1. SnV4S8 (F-43m), (110) face, outermost layer S (out of VS), subsurface a half layer of S, V (out of VS), SnV2S4, VS, 2 S, VS and SnV2S4, from the bulk band edges: r²SCAN electron affinity (EA) 5.22 eV
2. Cs2S2O6 (P63mc), (10-10) face, outermost layer a half layer of Cs, subsurface O, from the bulk band edges: r²SCAN electron affinity (EA) -0.20 eV
3. Ag2InGaSe4 (I-4), (101) face, outermost layer Se, subsurface In, from the bulk band edges: r2SCAN+rVV10 electron affinity (EA) 5.08 eV
4. Ge5Si11 (Cm), (001) surface, ending in Si over Si, Ge, Si, Si, Si, Si, Si and Si, from the bulk band edges: r²SCAN electron affinity (EA) 4.11 eV
5. Sc(NH3)Br3 (P-1), (101) surface, ending in H over H and Br, from the bulk band edges: r2SCAN+rVV10 electron affinity (EA) 3.52 eV
6. 1T-SnSe2 (P-3m1), (01-13) face, outermost layer Se, subsurface Sn, from the bulk band edges: r2SCAN+rVV10 electron affinity (EA) 5.27 eV [experiment: SnSe2 (P-3m1): electron affinity 5.18 eV (n-type)]
7. alpha-PbO2-type MgF2, (110) face, outermost layer F, subsurface Mg, from the bulk band edges: HSE electron affinity (EA) 0.63 eV
8. FeSi64 (P-43m), (100) face, outermost layer 8 Si, subsurface 8 Si, 8 Si, 8 Si, 8 Si, 8 Si and FeSi8, from the bulk band edges: HSE electron affinity (EA) 4.30 eV
9. CaYAuTe3 (P21/m), (100) face, outermost layer Te, subsurface Au, from the bulk band edges: r2SCAN+rVV10 electron affinity (EA) 5.08 eV
10. InSb2S4Cl (C2/m), (20-1) face, outermost layer a half layer of S, subsurface Sb2Cl, from the bulk band edges: HSE electron affinity (EA) 3.91 eV
11. LiInP2O7 (P21), (001) face, outermost layer a half layer of O, subsurface PO, a half layer of O and O, from the bulk band edges: r²SCAN electron affinity (EA) 5.39 eV
12. orthorhombic Sb2Se3, (001) face, outermost layer Se, subsurface Sb, from the bulk band edges: HSE electron affinity (EA) 4.41 eV [experiment: Sb2Se3 (Pnma): electron affinity 4.15 eV]
13. AgVTeO5 (P21/c), (011) face, outermost layer AgO, subsurface Te and O, from the bulk band edges: r²SCAN electron affinity (EA) 3.13 eV
14. Y2Be2GeO7 (P-421m), (201) face, outermost layer a half layer of O, subsurface a half layer of O and O, from the bulk band edges: HSE electron affinity (EA) 1.24 eV
15. Ag2GeSeS2 (Cmc21), (100) face, outermost layer Ag, subsurface S, from the bulk band edges: HSE electron affinity (EA) 4.61 eV
16. Cu2In2Se3S (C2), (001) surface, ending in Se over In, from the bulk band edges: HSE electron affinity (EA) 4.79 eV
17. HgP2 (Pna21), (110) face, outermost layer Hg, subsurface HgP2, from the bulk band edges: r²SCAN electron affinity (EA) 3.50 eV
18. MnFe3O5 (Cmcm), (001) face, outermost layer MnO, subsurface O, from the bulk band edges: r2SCAN+U electron affinity (EA) 3.70 eV
19. CoSeO4·5H2O (P-1), (011) face, outermost layer O (out of OH2), subsurface 2 H (out of OH2) and H, from the bulk band edges: r2SCAN+U+rVV10 electron affinity (EA) 3.29 eV
20. Ca2ZrS4 (Pbam), (111) face, outermost layer 2 S, subsurface Ca, from the bulk band edges: HSE electron affinity (EA) 3.67 eV
21. beta-SnSe (Cmcm), (010) surface, ending in Sn over Se, from the bulk band edges: HSE electron affinity (EA) 3.85 eV [experiment: SnSe (orthorhombic (GeS-type, Pnma)): electron affinity 4.03 eV ((100) face, photoemission plus optical absorption)]
22. Sr4Nb2O9 (P63/m), (10-10) face, outermost layer 2 Sr (out of Sr2Nb2), subsurface 2 O, O, O, 2 Nb (out of Sr2Nb2) and 2 O, from the bulk band edges: HSE electron affinity (EA) -0.48 eV
23. CdIn2SiAs4 (I-42m), (110) face, outermost layer As, subsurface 2 In, from the bulk band edges: r2SCAN+rVV10 electron affinity (EA) 4.49 eV
24. CaCrP2O7 (P-1), (001) surface, ending in CaO over O, from the bulk band edges: HSE electron affinity (EA) 1.88 eV